Formula & Symmetry & System & Functional & Result & measured \\
\hline
(100)-oriented Ni2SiZn3 surface & Fd-3m, cubic & - & RPBE & carbon adsorption energy calculated with the RPBE functional 3.17 eV; oxygen adsorption energy calculated with the RPBE functional 0.17 eV; difference in energy of adsorption (C minus O) at the GGA-RPBE level 3.00 eV & - \\
CaHf2N3 & P-3m1, trigonal & - & r2SCAN, for its lowest face & γs 1.36 J m-2; electron work function 1.74 eV & - \\
Cs2Ba2Ca3H8S2 & I4/mmm & - & r2SCAN & ΔEf -0.98 eV/atom & - \\
BaLi2O4 & C2/c, monoclinic & - & derived from HSE06, and from the study of self-trapping (r2SCAN, with the carrier's self-interaction removed), with any spin-orbit correction & calculated band gap (including any spin-orbit correction) minus the self-trapped hole level depth 2.05 eV & - \\
TaNb2N3 & P-6m2 & - & PBEsol & cell volume per atom 10.7 Å³/atom & - \\
CaO6Ta2 & P4_2/mnm, tetragonal & - & HSE06 & calculated minimum direct band gap 4.16 eV & - \\
Cd15Ge16N32Sn & P1, triclinic & - & r2SCANh & cell volume per atom 13.1 Å³/atom & - \\
Nb2MoGe & P42/mmc & - & r2SCAN & magnetic moment 0.00 μ_B/atom & - \\
Cr4FeO8Zn & F-43m, cubic & - & r2SCAN & ΔEf -2.21 eV/atom & - \\
(001)-oriented Te2V surface & C2/m, monoclinic & - & r2SCAN+rVV10 & work function φ 5.18 eV & Te2V (P-3m1): work function = 4.7 eV (film, 1 layer, (001) face, 300 K, synchrotron photoemission) \\
Ca8LaPt6 & R-3, rhombohedral & - & r2SCAN+rVV10 & elongation of the Wulff shape 1; Wulff shape flatness 1.24; area fraction of the dominant facet family in the Wulff shape 29 %; weighted surface energy of the Wulff shape 0.87 J m-2; formation energy of a 5 nm nanoparticle -0.685 eV/atom; sphericity of the Wulff shape 0.92 & - \\
(100)-oriented B20 CoSi surface & - & no spin & r2SCAN & work function φ 4.56 eV & CoSi (P213): work function = 4.87 eV (polycrystal) \\
(001)-oriented AlNaNi2O6 surface & P2/m, monoclinic & no spin & r2SCAN+U+rVV10 & γ_surf 0.24 J m-2 & - \\
N2ScTi & P6_3/mmc, hexagonal & - & r2SCAN & ΔEf -1.97 eV/atom & - \\
MgMoO4 & P-1, triclinic & - & r2SCAN+rVV10 & magnetic moment 0.00 μ_B/atom & - \\
LiTlO2 & I41/amd & - & r2SCAN+rVV10 & modulus of rigidity (G) 45 GPa; Young's modulus 116 GPa & - \\
(101)-oriented Al2GeHf surface & I4/mmm, tetragonal & - & r2SCAN & γ_surf 1.34 J m-2 & - \\
BaC3Sr & P2_1/m, monoclinic & - & r2SCAN+rVV10 & magnetic moment 0.00 μ_B/atom & - \\
O8W3Zr & P6_3mc, hexagonal & - & HSE06 & calculated minimum direct band gap 2.06 eV; calculated E_gap with SO coupling 1.99 eV & - \\
CaGe3Tb & P2_1/m, monoclinic & - & r2SCAN & cell volume per atom 22.7 Å³/atom & - \\
AlCsSb4Se12Si2 & P-42c, tetragonal & - & the study of doping limits (r2SCAN+rVV10, against HSE06's band edges) & p-type dopability limit above the valence band edge 0.97 eV; n-type Fermi-level limit below EC 0.40 eV; lower of the n-type and p-type doping limits 0.40 eV & - \\
AlBe3CuO5 & R-3m, rhombohedral & - & r2SCAN+U & density ρ 4.10 g/cm3; signed distance to the hull of all other phases (positive above) 5 meV/atom & - \\
FeHfSi2 & Pbam, orthorhombic & - & r2SCAN & compression modulus 154 GPa & - \\
C12N4Si15 & I-43m, cubic & - & r2SCAN & ΔEf -0.47 eV/atom & - \\